Relaxed structures from a DFT study of Ba on In's site in InN (P63mc)

They can include metastable forms and reference structures, such as a clean host or a free molecule. Learned potentials proposed many of the starting structures, and made any amorphous part.

A periodic cell (BaIn35N36, charge -1), relaxed in r2SCAN with forces of up to 0.23 eV/Å left:
72
Lattice="10.6423 0 0 5.3212 9.2165 0 0 0 11.4437" pbc="T T T"
Ba 10.638 2.041 0.179
N 3.539 2.043 2.136
N 7.107 2.044 2.137
N 8.88 5.111 2.139
N 12.412 5.111 2.137
N 7.095 8.203 2.138
N 14.194 8.201 2.137
N 5.325 5.119 2.159
N 10.645 8.19 2.151
In 5.323 1.027 2.822
In 3.543 4.09 2.827
In 7.105 4.09 2.829
In 5.323 7.177 2.83
In 8.865 7.165 2.824
In 12.423 7.163 2.824
N 10.643 2.047 2.865
In 1.839 0.988 2.967
In 8.806 0.986 2.966
In 10.645 4.168 2.967
N 5.329 1.024 4.987
N 3.561 4.103 4.995
N 7.102 4.101 4.997
N 5.33 7.169 4.997
N 8.878 7.173 4.989
N 12.423 7.172 4.989
N 1.856 0.988 5.119
N 8.803 0.985 5.117
N 10.654 4.186 5.118
In 10.649 2.052 5.535
In 3.592 2.067 5.723
In 7.069 2.065 5.724
In 5.332 5.125 5.696
In 8.852 5.147 5.725
In 12.455 5.147 5.726
In 7.11 8.163 5.725
In 10.652 8.196 5.687
In 14.193 8.161 5.725
N 10.641 2.044 7.778
N 3.581 2.068 7.869
N 7.063 2.067 7.869
N 5.326 5.12 7.867
N 8.84 5.133 7.871
N 12.452 5.133 7.871
N 7.096 8.155 7.871
N 10.644 8.19 7.858
N 14.193 8.151 7.87
In 1.78 1.022 8.479
In 8.862 1.017 8.478
In 10.646 4.097 8.485
In 5.321 1.016 8.578
In 3.558 4.099 8.578
In 7.092 4.097 8.577
In 5.324 7.161 8.577
In 8.875 7.168 8.579
In 12.411 7.167 8.579
N 1.996 0.908 10.584
N 8.657 0.9 10.587
N 10.655 4.347 10.588
N 5.327 1.013 10.736
N 3.566 4.103 10.75
N 7.101 4.1 10.749
N 5.33 7.169 10.75
N 8.887 7.176 10.736
N 12.412 7.174 10.736
In 3.575 2.033 11.393
In 7.079 2.03 11.393
In 5.333 5.126 11.435
In 12.421 5.148 11.394
In 8.885 5.151 11.396
In 7.133 8.189 11.394
In 10.65 8.194 11.42
In 14.168 8.184 11.394

A periodic cell (BaIn35N36, charge +1), relaxed in r2SCAN:
72
Lattice="10.6423 0 0 5.3212 9.2165 0 0 0 11.4437" pbc="T T T"
In 3.58 2.102 0.029
In 6.98 2.064 0.014
In 8.892 5.148 0.005
In 12.461 5.114 0.022
In 14.131 8.087 0.011
In 7.142 8.186 0.005
N 5.352 5.138 2.144
N 10.656 8.2 2.143
N 3.574 2.067 2.185
N 7.12 2.052 2.167
N 8.902 5.125 2.167
N 12.446 5.131 2.182
N 7.119 8.214 2.165
N 14.206 8.21 2.164
N 10.679 2.063 2.383
In 7.12 4.113 2.844
In 5.348 7.182 2.842
In 1.811 1.036 2.91
In 5.336 1.02 2.854
In 8.884 1.033 2.921
In 3.584 4.118 2.858
In 10.673 4.114 2.907
In 8.888 7.176 2.852
In 12.42 7.181 2.854
N 5.332 1.024 5.012
N 3.581 4.118 5.018
N 7.112 4.117 5.004
N 5.348 7.175 5.002
N 8.892 7.179 5.016
N 12.422 7.177 5.011
N 1.803 1.03 5.082
N 8.87 1.026 5.084
N 10.662 4.113 5.081
In 3.578 2.075 5.701
In 7.082 2.08 5.681
In 10.663 2.057 5.727
In 5.349 5.138 5.715
In 8.878 5.138 5.706
In 12.449 5.133 5.704
In 7.117 8.189 5.707
In 10.658 8.201 5.715
In 14.208 8.166 5.682
N 7.039 2.074 7.836
N 14.184 8.13 7.838
N 3.562 2.073 7.858
N 5.336 5.127 7.887
N 8.863 5.122 7.869
N 12.441 5.111 7.862
N 7.102 8.174 7.869
N 10.645 8.192 7.884
N 10.605 2.015 7.955
In 8.758 0.96 8.434
In 1.822 1.006 8.516
In 10.653 4.13 8.528
In 5.301 1.022 8.566
In 3.564 4.106 8.574
In 7.104 4.098 8.567
In 12.405 7.145 8.566
In 5.329 7.174 8.564
In 8.872 7.161 8.564
N 8.406 0.765 10.558
N 2.031 0.947 10.659
N 5.275 1.011 10.727
N 3.596 4.128 10.745
N 7.132 4.089 10.745
N 10.696 4.313 10.667
N 12.377 7.129 10.728
N 5.33 7.217 10.744
N 8.874 7.163 10.729
Ba 10.458 1.903 11.292
In 5.365 5.153 11.427
In 10.64 8.193 11.423

A periodic cell (BaIn35N36, atomic moments summing to 0.7 μB), relaxed in r2SCAN with forces of up to 0.16 eV/Å left:
72
Lattice="10.6423 0 0 5.3212 9.2165 0 0 0 11.4437" pbc="T T T"
In 3.58 2.081 0.011
In 6.983 2.073 0.018
In 12.44 5.116 0.005
In 8.902 5.151 0
In 14.138 8.085 0.013
In 7.155 8.183 0.001
N 5.345 5.138 2.144
N 10.655 8.2 2.14
N 3.564 2.064 2.179
N 7.113 2.053 2.177
N 8.897 5.128 2.171
N 12.436 5.126 2.175
N 7.117 8.213 2.17
N 14.201 8.209 2.173
N 10.658 2.055 2.402
In 5.328 1.019 2.848
In 3.575 4.116 2.85
In 7.115 4.115 2.842
In 5.345 7.182 2.843
In 8.889 7.178 2.849
In 12.415 7.175 2.846
In 1.797 1.039 2.914
In 8.877 1.031 2.936
In 10.666 4.106 2.909
N 5.333 1.023 5.006
N 3.582 4.118 5.011
N 7.11 4.118 5.005
N 5.346 7.173 5.005
N 8.894 7.181 5.013
N 12.422 7.177 5.006
N 1.804 1.03 5.087
N 8.866 1.023 5.102
N 10.663 4.115 5.083
In 3.582 2.075 5.699
In 7.079 2.079 5.689
In 10.66 2.058 5.733
In 5.347 5.136 5.722
In 8.879 5.139 5.707
In 12.451 5.135 5.702
In 7.118 8.188 5.705
In 10.661 8.203 5.717
In 14.205 8.166 5.691
N 7.043 2.076 7.842
N 14.186 8.133 7.845
N 10.622 2.026 7.944
N 3.569 2.076 7.851
N 5.337 5.13 7.893
N 8.86 5.127 7.864
N 12.446 5.117 7.854
N 7.103 8.171 7.863
N 10.648 8.194 7.886
In 8.782 0.975 8.422
In 1.828 1.009 8.51
In 10.656 4.136 8.53
In 5.304 1.027 8.575
In 3.561 4.104 8.573
In 7.107 4.1 8.573
In 12.409 7.145 8.575
In 5.33 7.178 8.572
In 8.872 7.164 8.572
N 8.393 0.761 10.547
N 2.046 0.921 10.635
N 5.291 1.015 10.735
N 3.588 4.122 10.745
N 10.679 4.313 10.653
N 12.388 7.134 10.735
N 8.88 7.161 10.73
N 7.127 4.1 10.751
N 5.336 7.212 10.751
Ba 10.493 1.897 11.292
In 5.355 5.149 11.425
In 10.642 8.191 11.415

A periodic cell (BaIn69N70, charge -1), relaxed in r2SCAN with forces of up to 0.12 eV/Å left:
140
Lattice="10.6423 6.1444 -5.7219 3.5474 12.2887 5.7219 12.4161 -3.0722 5.7219" pbc="T T T"
N 8.86 5.12 -3.578
N 12.416 5.126 -3.576
N 10.642 8.192 -2.998
In 7.09 4.086 -2.878
In 10.64 4.111 -2.885
In 8.815 7.138 -2.786
In 12.469 7.141 -2.782
N 21.005 3.934 -0.825
N 7.091 4.088 -0.707
N 10.635 4.103 -0.715
N 14.166 4.089 -0.727
N 17.654 4.088 -0.719
N 15.972 7.173 -0.707
N 14.186 10.238 -0.705
N 12.426 13.316 -0.707
N 8.807 7.132 -0.626
N 12.48 7.133 -0.62
N 10.644 10.312 -0.62
In 10.642 8.192 -0.173
In 3.62 2.028 -0.028
In 7.136 2.049 -0.003
In 14.205 2.049 -0.037
In 10.652 2.053 -0.034
In 5.322 5.121 -0.016
In 8.86 5.097 0.016
In 12.41 5.094 0.015
In 15.918 5.125 -0.02
In 19.437 5.092 -0.038
In 7.07 8.196 0.016
In 14.215 8.202 0.018
In 17.749 8.187 -0.017
In 8.844 11.271 0.014
In 12.437 11.28 0.018
In 15.955 11.26 -0.01
In 14.191 14.35 -0.016
N 5.316 -1.024 2.138
N 10.625 2.059 2.122
N 14.219 2.065 2.119
N 17.742 2.051 2.15
N 15.957 5.125 2.148
N 19.505 5.114 2.144
N 10.641 8.192 2.069
N 21.289 8.19 2.146
N 10.643 14.329 2.148
N 17.737 14.328 2.15
N 3.552 2.046 2.152
N 7.103 2.051 2.166
N 1.774 5.126 2.153
N 5.316 5.118 2.157
N 8.862 5.109 2.177
N 12.412 5.103 2.178
N 7.082 8.193 2.177
N 14.201 8.202 2.181
N 17.747 8.194 2.155
N 8.851 11.27 2.177
N 12.43 11.27 2.182
N 15.963 11.265 2.158
N 19.503 11.269 2.15
N 14.196 14.346 2.155
In 5.33 1.02 2.842
In 8.88 1.016 2.841
In 15.965 1.025 2.841
In 12.424 1.073 2.816
In 3.539 4.091 2.843
In 17.726 4.097 2.843
In 8.885 7.178 2.804
In 12.396 7.175 2.799
In 15.972 7.166 2.842
In 19.523 7.159 2.836
In 10.638 10.22 2.799
In 17.736 10.242 2.847
In 21.28 10.243 2.829
In 12.419 13.322 2.843
In 15.964 13.312 2.847
In 19.519 13.318 2.833
In 17.737 16.38 2.828
In 7.087 4.095 2.858
In 10.636 4.087 2.863
In 14.192 4.096 2.86
In 5.316 7.163 2.858
In 23.061 7.228 2.939
In 7.084 10.24 2.862
In 14.197 10.245 2.87
In 8.869 13.315 2.859
N 12.425 1.335 4.907
N 5.597 13.163 4.907
N 8.879 1.017 5.017
N 15.964 1.024 5.018
N 7.083 4.094 5.026
N 17.729 4.096 5.014
N 10.611 4.155 5.022
N 14.225 4.167 5.02
N 5.314 7.159 5.026
N 8.876 7.172 4.985
N 12.41 7.175 4.977
N 15.978 7.185 5.002
N 19.514 7.157 5.007
N 7.131 10.182 5.022
N 10.646 10.231 4.978
N 14.2 10.246 5.035
N 21.267 10.222 4.995
N 3.547 10.253 5.017
N 17.737 10.251 5.018
N 23.01 13.243 5.003
N 8.949 13.306 5.02
N 12.439 13.316 5.002
N 15.973 13.305 5.018
N 19.515 13.315 4.993
In 10.636 2.11 5.691
In 14.209 2.119 5.694
In 8.847 5.145 5.7
In 12.414 5.132 5.685
In 15.984 5.155 5.719
In 7.106 8.16 5.699
In 10.645 8.193 5.684
In 14.186 8.18 5.674
In 17.746 8.197 5.687
In 5.373 11.227 5.691
In 23.041 11.222 5.703
In 8.878 11.256 5.684
In 12.404 11.267 5.674
In 15.968 11.266 5.741
In 19.52 11.277 5.684
In 21.284 14.336 5.696
In 24.771 14.286 5.685
Ba 12.412 -1.027 5.808
N 14.185 8.162 7.833
N 17.738 8.173 7.843
N 12.386 11.276 7.833
N 19.541 11.282 7.841
N 12.414 5.116 7.86
N 15.969 5.127 7.888
N 10.646 8.195 7.856
N 15.964 11.265 7.923
In 14.142 10.213 8.526
In 17.785 10.223 8.538
In 14.191 4.106 8.565
In 12.413 7.164 8.56
In 15.962 7.183 8.563
In 10.637 10.24 8.56

A periodic cell (BaIn69N70, atomic moments summing to 0.7 μB), relaxed in r2SCAN:
140
Lattice="10.6423 6.1444 -5.7219 3.5474 12.2887 5.7219 12.4161 -3.0722 5.7219" pbc="T T T"
N 8.858 5.122 -3.558
N 12.411 5.126 -3.555
N 10.644 8.192 -3.3
In 7.083 4.09 -2.854
In 10.642 4.105 -2.868
In 8.854 7.161 -2.798
In 12.434 7.167 -2.813
N 20.806 3.825 -0.888
N 7.099 4.098 -0.689
N 10.634 4.1 -0.7
N 14.157 4.087 -0.707
N 17.635 4.072 -0.715
N 15.969 7.169 -0.687
N 14.189 10.238 -0.687
N 12.422 13.316 -0.687
N 8.85 7.156 -0.641
N 12.444 7.154 -0.642
N 10.646 10.269 -0.644
In 3.624 2.045 0.003
In 14.194 2.046 -0.022
In 7.133 2.054 0.008
In 10.648 2.054 -0.017
In 5.327 5.123 0.005
In 8.867 5.113 0.019
In 12.402 5.11 0.014
In 15.9 5.125 -0.001
In 19.346 5.133 0.015
In 7.087 8.192 0.018
In 10.648 8.196 -0.032
In 14.2 8.199 0.017
In 17.74 8.198 -0.003
In 8.855 11.256 0.011
In 12.428 11.269 0.016
In 15.956 11.261 0.003
In 14.196 14.339 -0.003
N 10.625 2.054 2.144
N 14.215 2.058 2.136
N 5.301 -1.021 2.155
N 3.556 2.049 2.177
N 7.098 2.049 2.179
N 17.738 2.048 2.162
N 1.779 5.125 2.177
N 5.32 5.12 2.174
N 8.863 5.114 2.182
N 12.413 5.105 2.18
N 15.961 5.118 2.163
N 19.505 5.111 2.167
N 7.088 8.187 2.181
N 10.639 8.189 2.15
N 14.194 8.195 2.187
N 17.743 8.192 2.167
N 21.286 8.184 2.168
N 8.856 11.268 2.179
N 12.422 11.267 2.187
N 15.96 11.263 2.173
N 19.502 11.26 2.172
N 10.642 14.336 2.162
N 14.194 14.344 2.166
N 17.73 14.33 2.172
In 12.425 1.08 2.832
In 12.408 7.163 2.841
In 10.636 10.234 2.839
In 21.278 10.229 2.848
In 19.508 13.31 2.845
In 5.323 1.022 2.862
In 8.872 1.021 2.852
In 15.964 1.023 2.859
In 3.545 4.095 2.863
In 7.089 4.095 2.867
In 10.634 4.091 2.869
In 14.192 4.092 2.872
In 17.725 4.089 2.868
In 5.318 7.164 2.867
In 8.87 7.167 2.853
In 15.97 7.163 2.851
In 19.517 7.165 2.854
In 23.065 7.181 2.904
In 7.09 10.234 2.866
In 14.193 10.242 2.877
In 17.73 10.239 2.866
In 8.871 13.314 2.871
In 12.417 13.321 2.85
In 15.959 13.307 2.866
In 17.726 16.383 2.85
N 12.437 1.272 4.95
N 5.59 13.186 4.935
N 8.88 1.015 5.029
N 15.976 1.028 5.031
N 7.087 4.096 5.035
N 10.616 4.133 5.031
N 14.223 4.146 5.033
N 17.741 4.096 5.033
N 5.318 7.162 5.035
N 8.87 7.163 5.023
N 12.406 7.159 5.009
N 15.978 7.174 5.012
N 19.512 7.156 5.022
N 7.125 10.188 5.029
N 10.635 10.23 5.008
N 17.729 10.243 5.04
N 21.265 10.213 5.012
N 3.548 10.261 5.03
N 22.987 13.234 5.004
N 8.944 13.311 5.032
N 12.437 13.32 5.012
N 15.966 13.299 5.039
N 19.501 13.305 5.007
N 14.193 10.239 5.054
Ba 12.27 -1.148 5.601
In 10.646 2.095 5.72
In 14.216 2.098 5.724
In 8.852 5.13 5.724
In 12.416 5.113 5.705
In 15.983 5.142 5.73
In 7.1 8.165 5.724
In 10.642 8.189 5.701
In 14.187 8.166 5.673
In 17.744 8.188 5.702
In 5.378 11.229 5.721
In 23.032 11.206 5.72
In 8.869 11.265 5.705
In 12.394 11.274 5.672
In 19.516 11.267 5.695
In 24.756 14.188 5.734
In 21.259 14.321 5.714
In 15.965 11.263 5.752
N 14.176 8.138 7.84
N 12.361 11.28 7.838
N 12.411 5.099 7.876
N 15.965 5.122 7.901
N 10.638 8.189 7.874
N 17.737 8.169 7.863
N 19.539 11.28 7.853
N 15.948 11.25 7.961
In 14.108 10.195 8.424
In 17.799 10.216 8.542
In 14.19 4.096 8.583
In 12.396 7.141 8.557
In 15.964 7.173 8.573
In 10.611 10.235 8.56

A periodic cell (BaIn35N36, charge -1), relaxed in HSE06 with forces of up to 0.14 eV/Å left:
72
Lattice="10.6423 0 0 5.3212 9.2165 0 0 0 11.4437" pbc="T T T"
Ba 10.639 2.043 0.066
N 5.325 5.119 2.149
N 10.645 8.19 2.139
N 3.544 2.043 2.154
N 7.104 2.043 2.153
N 8.879 5.115 2.156
N 12.414 5.114 2.155
N 7.098 8.198 2.155
N 14.193 8.197 2.153
N 10.644 2.046 2.664
In 5.323 1.02 2.831
In 3.548 4.093 2.831
In 7.101 4.093 2.831
In 5.324 7.171 2.831
In 8.872 7.167 2.833
In 12.417 7.167 2.831
In 1.812 1.003 2.943
In 8.835 1.001 2.943
In 10.646 4.136 2.944
N 5.329 1.02 4.997
N 3.563 4.104 4.999
N 7.098 4.103 5
N 5.33 7.165 5
N 8.882 7.175 4.999
N 12.418 7.175 4.997
N 1.827 1.004 5.099
N 8.833 1.002 5.099
N 10.652 4.149 5.099
In 10.65 2.051 5.627
In 3.582 2.064 5.714
In 7.077 2.062 5.714
In 5.33 5.125 5.705
In 8.857 5.14 5.715
In 12.447 5.141 5.714
In 7.107 8.171 5.715
In 10.65 8.196 5.705
In 14.194 8.169 5.714
N 10.643 2.044 7.865
N 3.578 2.066 7.858
N 7.067 2.065 7.858
N 5.326 5.12 7.877
N 8.843 5.132 7.86
N 12.449 5.132 7.859
N 7.096 8.158 7.86
N 10.645 8.19 7.875
N 14.193 8.154 7.858
In 1.802 1.009 8.509
In 8.842 1.005 8.505
In 10.646 4.121 8.511
In 5.322 1.024 8.578
In 3.553 4.096 8.574
In 7.097 4.094 8.574
In 5.323 7.166 8.574
In 8.87 7.164 8.578
In 12.419 7.164 8.579
N 2.03 0.888 10.603
N 8.626 0.882 10.602
N 10.654 4.386 10.604
N 5.327 1.021 10.734
N 3.559 4.101 10.746
N 7.106 4.098 10.747
N 5.33 7.176 10.746
N 8.882 7.173 10.733
N 12.418 7.172 10.735
In 3.583 2.034 11.411
In 7.072 2.031 11.411
In 5.332 5.126 11.424
In 8.881 5.159 11.412
In 12.423 5.156 11.412
In 7.137 8.182 11.412
In 10.649 8.196 11.405
In 14.164 8.179 11.411

A periodic cell (BaIn35N36, net moment 1 μB), relaxed in HSE06 with forces of up to 0.13 eV/Å left:
72
Lattice="10.6423 0 0 5.3212 9.2165 0 0 0 11.4437" pbc="T T T"
In 6.994 2.097 0.029
In 14.156 8.078 0.022
N 5.34 5.136 2.147
N 10.654 8.199 2.143
N 3.562 2.06 2.168
N 7.114 2.056 2.18
N 8.892 5.124 2.17
N 12.429 5.125 2.168
N 7.113 8.21 2.167
N 14.2 8.21 2.173
N 10.654 2.049 2.429
In 5.326 1.021 2.848
In 3.567 4.111 2.843
In 7.112 4.117 2.849
In 5.343 7.181 2.844
In 8.886 7.175 2.847
In 12.415 7.171 2.848
In 1.798 1.034 2.916
In 8.874 1.03 2.941
In 10.66 4.104 2.909
N 5.334 1.024 5.006
N 3.576 4.117 5.006
N 7.106 4.115 5.011
N 5.339 7.174 5.007
N 8.891 7.178 5.01
N 12.421 7.177 5.008
N 1.81 1.025 5.087
N 8.861 1.021 5.103
N 10.661 4.122 5.082
In 3.583 2.075 5.699
In 7.079 2.075 5.696
In 10.662 2.059 5.71
In 5.339 5.136 5.717
In 8.876 5.139 5.71
In 12.448 5.135 5.705
In 7.117 8.184 5.706
In 10.656 8.201 5.714
In 14.201 8.169 5.698
N 3.578 2.076 7.849
N 10.642 2.034 7.933
N 7.055 2.072 7.853
N 5.333 5.13 7.889
N 8.858 5.129 7.865
N 12.449 5.122 7.857
N 14.189 8.146 7.856
N 7.105 8.167 7.86
N 10.647 8.194 7.883
In 8.811 0.993 8.404
In 1.84 1.002 8.516
In 10.655 4.141 8.536
In 5.308 1.025 8.573
In 3.561 4.102 8.577
In 7.105 4.105 8.571
In 12.41 7.15 8.57
In 5.335 7.176 8.57
In 8.874 7.164 8.579
N 8.444 0.793 10.562
N 2.044 0.917 10.631
N 5.331 1.018 10.735
N 7.125 4.111 10.749
N 10.674 4.301 10.652
N 5.345 7.211 10.749
N 8.887 7.157 10.736
N 12.405 7.156 10.733
N 3.583 4.117 10.75
Ba 10.538 1.914 11.329
In 3.588 2.064 11.44
In 5.35 5.148 11.428
In 8.911 5.148 11.44
In 12.429 5.124 11.437
In 7.167 8.188 11.438
In 10.641 8.191 11.416

A periodic cell (BaIn35N36, charge +1), relaxed in HSE06 with forces of up to 0.10 eV/Å left:
72
Lattice="10.6423 0 0 5.3212 9.2165 0 0 0 11.4437" pbc="T T T"
In 3.594 2.101 0.03
In 6.978 2.072 0.023
In 8.893 5.147 0.008
In 12.465 5.126 0.022
In 14.139 8.083 0.019
In 7.143 8.187 0.009
N 5.348 5.137 2.148
N 10.654 8.198 2.145
N 3.569 2.066 2.184
N 7.116 2.052 2.171
N 8.899 5.124 2.168
N 12.44 5.128 2.179
N 7.117 8.214 2.168
N 14.204 8.208 2.168
N 10.673 2.06 2.351
In 7.116 4.113 2.848
In 5.345 7.18 2.847
In 1.801 1.039 2.912
In 5.333 1.019 2.857
In 8.886 1.034 2.917
In 3.579 4.117 2.862
In 10.669 4.106 2.907
In 8.887 7.175 2.856
In 12.418 7.178 2.855
N 5.333 1.024 5.013
N 3.58 4.116 5.02
N 7.111 4.115 5.008
N 5.345 7.175 5.008
N 8.889 7.177 5.019
N 12.422 7.176 5.011
N 1.804 1.029 5.082
N 8.869 1.025 5.08
N 10.662 4.114 5.079
In 3.579 2.072 5.7
In 7.083 2.075 5.684
In 10.661 2.057 5.714
In 5.347 5.136 5.716
In 8.879 5.136 5.707
In 12.448 5.133 5.702
In 7.115 8.19 5.708
In 10.657 8.2 5.712
In 14.205 8.169 5.685
N 7.045 2.072 7.843
N 14.185 8.136 7.845
N 10.612 2.019 7.95
N 3.563 2.073 7.86
N 5.335 5.127 7.89
N 8.862 5.123 7.871
N 12.443 5.113 7.862
N 7.101 8.174 7.872
N 10.644 8.191 7.883
In 8.769 0.967 8.435
In 1.823 1.006 8.51
In 10.655 4.133 8.521
In 5.302 1.021 8.558
In 3.564 4.106 8.572
In 7.102 4.1 8.567
In 12.405 7.147 8.559
In 5.329 7.172 8.565
In 8.871 7.161 8.56
N 8.421 0.775 10.573
N 2.03 0.955 10.662
N 5.286 1.005 10.721
N 3.591 4.126 10.745
N 7.13 4.094 10.747
N 10.7 4.305 10.667
N 12.381 7.141 10.723
N 5.335 7.213 10.746
N 8.875 7.164 10.729
Ba 10.459 1.9 11.26
In 5.359 5.149 11.433
In 10.64 8.19 11.428

A periodic cell (BaIn35N36, charge +1), relaxed in HSE06:
72
Lattice="10.6423 0 0 5.3212 9.2165 0 0 0 11.4437" pbc="T T T"
In 3.644 2.119 0.04
In 6.989 2.104 0.034
In 12.41 5.15 0.001
In 7.136 8.081 0.043
In 14.157 8.071 0.043
N 5.333 5.132 2.146
N 10.65 8.202 2.149
N 3.549 2.061 2.182
N 7.106 2.056 2.177
N 8.885 5.13 2.166
N 12.422 5.128 2.169
N 7.105 8.208 2.183
N 14.198 8.205 2.183
N 10.648 2.05 2.38
In 1.781 1.034 2.93
In 5.325 1.02 2.861
In 8.87 1.029 2.933
In 3.558 4.121 2.857
In 7.107 4.117 2.852
In 10.653 4.105 2.905
In 5.331 7.171 2.862
In 8.889 7.174 2.861
In 12.409 7.172 2.859
N 5.33 1.023 5.013
N 3.57 4.118 5.015
N 7.104 4.115 5.011
N 5.336 7.167 5.017
N 8.891 7.177 5.017
N 12.418 7.175 5.013
N 1.8 1.026 5.097
N 8.861 1.022 5.098
N 10.656 4.123 5.076
In 3.582 2.077 5.692
In 7.076 2.077 5.69
In 10.651 2.069 5.704
In 5.338 5.129 5.72
In 8.872 5.137 5.707
In 12.442 5.136 5.707
In 7.113 8.174 5.695
In 10.656 8.199 5.714
In 14.198 8.166 5.691
N 10.636 2.046 7.941
N 3.573 2.072 7.855
N 7.058 2.071 7.853
N 5.327 5.124 7.893
N 8.851 5.13 7.865
N 12.44 5.125 7.863
N 7.098 8.162 7.859
N 10.645 8.195 7.883
N 14.19 8.151 7.851
In 1.818 1.002 8.396
In 8.811 0.992 8.386
In 10.645 4.158 8.536
In 5.315 1.024 8.559
In 3.552 4.107 8.569
In 7.1 4.103 8.57
In 5.324 7.169 8.561
In 8.875 7.163 8.562
In 12.411 7.159 8.565
N 2.14 0.835 10.585
N 8.474 0.798 10.568
N 5.311 1.023 10.73
N 3.555 4.126 10.746
N 7.116 4.112 10.748
N 10.661 4.291 10.662
N 5.328 7.201 10.743
N 8.886 7.181 10.728
N 12.403 7.178 10.729
Ba 10.603 1.894 11.297
In 5.336 5.141 11.431
In 8.898 5.154 11.442
In 10.646 8.197 11.431

A periodic cell (BaIn35N36, charge -1), relaxed in DD-RSH-CAM with forces of up to 0.13 eV/Å left:
72
Lattice="10.6423 0 0 5.3212 9.2165 0 0 0 11.4437" pbc="T T T"
Ba 10.639 2.043 0.098
N 3.543 2.043 2.15
N 7.104 2.042 2.15
N 10.644 8.19 2.142
N 14.192 8.198 2.15
N 5.325 5.119 2.151
N 8.879 5.114 2.152
N 12.413 5.114 2.151
N 7.098 8.199 2.152
N 10.643 2.046 2.715
In 5.323 1.022 2.829
In 3.547 4.093 2.828
In 7.102 4.092 2.829
In 5.324 7.172 2.829
In 8.87 7.166 2.831
In 12.418 7.166 2.829
In 1.819 0.999 2.949
In 8.828 0.998 2.949
In 10.646 4.144 2.95
N 5.33 1.021 4.996
N 3.563 4.104 4.998
N 7.099 4.103 4.999
N 5.33 7.167 5
N 8.881 7.174 4.998
N 12.42 7.175 4.996
N 1.835 1 5.104
N 8.826 0.998 5.104
N 10.653 4.158 5.104
In 10.65 2.051 5.599
In 3.584 2.065 5.716
In 7.075 2.063 5.716
In 5.331 5.125 5.702
In 8.856 5.141 5.717
In 12.449 5.143 5.717
In 7.108 8.169 5.718
In 10.65 8.196 5.7
In 14.194 8.167 5.716
N 10.642 2.044 7.842
N 3.578 2.066 7.861
N 7.066 2.064 7.861
N 5.325 5.119 7.875
N 8.843 5.131 7.863
N 12.449 5.132 7.862
N 7.096 8.157 7.863
N 10.644 8.19 7.872
N 14.192 8.154 7.861
In 1.796 1.012 8.502
In 8.848 1.008 8.498
In 10.646 4.115 8.505
In 5.321 1.022 8.577
In 3.554 4.097 8.574
In 7.096 4.095 8.574
In 5.323 7.165 8.574
In 8.87 7.165 8.577
In 12.417 7.164 8.578
N 2.015 0.897 10.602
N 8.641 0.891 10.602
N 10.655 4.368 10.604
N 5.327 1.02 10.735
N 3.561 4.102 10.748
N 7.105 4.098 10.748
N 5.33 7.175 10.747
N 8.883 7.174 10.734
N 12.417 7.173 10.735
In 3.581 2.033 11.406
In 7.074 2.03 11.406
In 5.333 5.126 11.426
In 8.883 5.157 11.407
In 12.422 5.154 11.407
In 7.136 8.184 11.406
In 10.649 8.195 11.408
In 14.165 8.181 11.406

A periodic cell (BaIn35N36, net moment 1 μB), relaxed in DD-RSH-CAM:
72
Lattice="10.6423 0 0 5.3212 9.2165 0 0 0 11.4437" pbc="T T T"
In 6.986 2.1 0.031
In 14.17 8.064 0.028
N 5.34 5.132 2.148
N 10.655 8.198 2.146
N 3.56 2.055 2.165
N 7.115 2.055 2.18
N 8.892 5.125 2.169
N 12.429 5.125 2.165
N 7.114 8.208 2.168
N 14.203 8.207 2.176
N 10.651 2.049 2.445
In 5.325 1.021 2.848
In 3.565 4.106 2.839
In 7.113 4.117 2.848
In 5.347 7.177 2.845
In 8.886 7.175 2.848
In 12.415 7.17 2.849
In 1.799 1.03 2.918
In 8.871 1.026 2.947
In 10.66 4.109 2.913
N 5.332 1.024 5.007
N 3.575 4.114 5.005
N 7.108 4.117 5.011
N 5.345 7.172 5.008
N 8.891 7.179 5.011
N 12.421 7.176 5.008
N 1.813 1.024 5.086
N 8.862 1.021 5.11
N 10.661 4.127 5.083
In 3.581 2.073 5.705
In 7.076 2.076 5.691
In 10.669 2.062 5.704
In 5.338 5.133 5.715
In 8.877 5.141 5.712
In 12.45 5.135 5.707
In 7.118 8.185 5.71
In 10.656 8.201 5.713
In 14.203 8.163 5.692
N 7.06 2.071 7.848
N 14.194 8.146 7.849
N 10.645 2.041 7.925
N 3.578 2.073 7.856
N 5.335 5.127 7.888
N 8.859 5.13 7.866
N 12.451 5.126 7.86
N 7.104 8.168 7.863
N 10.65 8.195 7.883
In 8.823 0.995 8.377
In 1.834 1.003 8.525
In 10.656 4.144 8.535
In 5.315 1.027 8.572
In 3.562 4.102 8.578
In 7.107 4.103 8.569
In 5.335 7.173 8.568
In 8.875 7.167 8.578
In 12.416 7.156 8.569
N 8.439 0.779 10.547
N 2.006 0.923 10.639
N 5.331 1.02 10.734
N 7.131 4.109 10.747
N 10.669 4.31 10.651
N 5.349 7.199 10.747
N 8.893 7.17 10.736
N 12.413 7.161 10.733
N 3.582 4.113 10.752
Ba 10.496 1.931 11.351
In 3.577 2.052 11.431
In 5.352 5.14 11.427
In 12.429 5.128 11.432
In 8.908 5.162 11.437
In 7.164 8.192 11.436
In 10.65 8.195 11.419
